With LDA, we obtain for tetragonal ordered Sn0.5Ge0.5PbSe2 (P4/mmm) an atomic volume of 25.7 Å^3/atom.

Calculations on Pd2GeSi (Pmn21) with PBEsol yield an atomic volume of 15.2 Å^3/atom.

Calculations on tetragonal ordered Mg0.5Zn0.5O (P4/mmm) with revPBE yield an atomic volume of 10.1 Å^3/atom.

Calculations on tetragonal ordered Sc0.75Ga0.25N (I4/mmm) with PBE yield an atomic volume of 11.1 Å^3/atom.

With PBE+D3(BJ), we obtain for MoReS4 (Cm) an atomic volume of 17.0 Å^3/atom.

Calculations on rhombohedral ZnSiN2 (zinc silicon nitride) (R3m) with PBE+D3(BJ) yield an atomic volume of 10.5 Å^3/atom.

With PBE, we obtain for ilmenite cobalt metatitanate an atomic volume of 10.4 Å^3/atom. Experiment gives CoTiO3 (R-3) a volume of 10.31 Å³/atom (diffraction).

With LDA, we obtain for CsRbSn4Cl5Br5 (P1) an atomic volume of 28.2 Å^3/atom.